VCo2Zn (I4/mmm) was studied in PET-OMat-S (machine-learned potential), where its highest Γ-point phonon frequency of the simulation cell equals 274.1 cm⁻¹.
VTaNb (#74) was studied in r²SCAN, where its Ta–neighbour distance averaged over the 6 closest atoms equals 2.647 Å.
Within WC, AgLuSr2F8 (#139) is found to have an enthalpy of formation of -3.43 eV/atom.
Within HSE, RhNaKRbH6 (#156) is found to have an electron band mass of 0.82 mₑ.
Ca2SeTe (#123) was studied in PET-OMat-S (machine-learned potential), where its enthalpy of formation equals -1.80 eV/atom.
TlCs2Cl3 (#71) was studied in LDA, where its softest optical mode frequency at q = 0 (negative if unstable) equals -43.66 cm⁻¹.
L21 AlFeCo2 (-2.4% uniaxial deformation along [001]) was studied in LDA, where its net spin moment equals 1.18 μB per atom. Measurements on unstrained AlFeCo2 (Heusler, Fm-3m) find a saturation moment per atom of 1.3 μB.
L21 Fe2VSi (under an applied pressure of 7.5 GPa) was studied in r²SCAN+rVV10, where its volume per atom equals 10.6 Å³ per atom. In the lab, Fe2VSi (Fm-3m) at ambient pressure shows a volume of 11.15 Å³/atom (diffraction).
InGeTe2 (#166) (-1% uniaxial deformation along [1-100]) was studied in LDA, where its volume per atom equals 27.0 Å³ per atom.
Within r²SCAN, InAlO3 (Pm-3m) (on the lattice of LaAlO3) is found to have a density of states within about 0.2 eV of the Fermi energy of 0.277 states/eV per atom.
SrAg2S2 (I41/amd) (-2% uniaxial strain along [110]) was studied in HSE, where its softest optical mode frequency at q = 0 (negative if unstable) equals 18.83 cm⁻¹.
TiAg2S3 (#9) was studied in PET-OMAD-S (machine-learned potential), where its θD from elastic constants equals 174.0 K.
Within GGA-PBEsol, Be3ZnSe4 (P-43m) (remark: without LO-TO splitting) is found to have a highest Γ-point phonon frequency of 556 cm⁻¹.
Mg5STe4 (I-4m2) was studied in PBEsol+D3(BJ), where its electron band mass equals 0.20 mₑ.
Within r²SCAN, Cu4Ca2SeS3 (#8) is found to have an electron band mass of 0.20 mₑ.
Sn2Cu2Ni (#187) ([1-100], [0001] shear strain component = +3.6%) was studied in HSE (remark: without LO-TO splitting), where its highest Γ-point phonon frequency equals 238 cm⁻¹.
Within TASK, Hg2SnMgS4 (#121) is found to have a directionally averaged hole effective mass (harmonic mean) of 0.801 mₑ.
Within r²SCAN, CuPt2 (#139) is found to have a room-temperature resistivity of 10.5 μΩ·cm.
Within GGA-PBEsol, In2Ba3O6 (#139) is found to have a softest optical mode frequency at q = 0 (negative if unstable) of 55.80 cm⁻¹.
Within GGA-PBEsol, PtKRbH2 (#160) (remark: doubtful) is found to have a directionally averaged hole effective mass (harmonic mean) of 8.821 mₑ.
Within SCAN0, Cd3MgS3Se (#156) (under biaxial strain of +1.2% in the (0001) plane) is found to have a calculated minimum direct band gap of 2.930 eV.
Within r²SCAN, PdTiZr (#129) (under biaxial strain of -0.8% in the (001) plane) is found to have a softest optical mode frequency at q = 0 (negative if unstable) of 81.97 cm⁻¹.
Within r²SCAN, MgMn2HgTe4 (Pm) (remark: not the ground state) is found to have a net spin moment of 1.25 μB per atom.
Within r²SCAN, BaSb2O6 (#123) (under biaxial strain of -1% in the (001) plane) is found to have a volume per atom of 13.8 Å³ per atom. As measured, unstrained BaSb2O6 (P-31m) has a volume of 15.59 Å³/atom (294 K, diffraction).